First-principles data

[r2SCAN meta-GGA] SrCaOs6Pt2Sb24 [R-3]: E_f = -0.32 eV atom⁻¹
[r2SCAN meta-GGA] CoFe₂Se₂S [No. 59]: E_f = -0.42 eV atom⁻¹
[r²SCAN+rVV10] NaGaTe₂ [No. 140]: E_f = -0.71 eV atom⁻¹
[r²SCAN+D4] Mo₄P₃Te₂ [No. 194]: E_f = -0.56 eV atom⁻¹
[r2SCAN meta-GGA] antiperovskite Mg₃PN: E_f = -0.89 eV atom⁻¹
[r²SCAN+U] CuPd₃O₄ [No. 58]: E_f = -0.71 eV atom⁻¹
[revTPSS] ScZr₄Pd₅Pt₁₀ [No. 123]: E_f = -1.01 eV atom⁻¹
[r2SCAN meta-GGA] KHf2Pt2BiSb2 [P3m1]: E_f = -0.80 eV atom⁻¹
[r²SCAN+rVV10] InGa₂Se₄ [No. 9]: E_f = -0.65 eV atom⁻¹
[r²SCAN+rVV10] SiB₆As [No. 2]: E_f = -0.16 eV atom⁻¹
[r²SCAN+rVV10] Li₂BaNb₄O₈ [No. 11]: E_f = -2.77 eV atom⁻¹
[GGA-PBEsol] CsCl-type RhAl: E_f = -1.09 eV atom⁻¹ [expt.: formation enthalpy = -212.7 kJ/mol (powder, direct synthesis calorimetry)]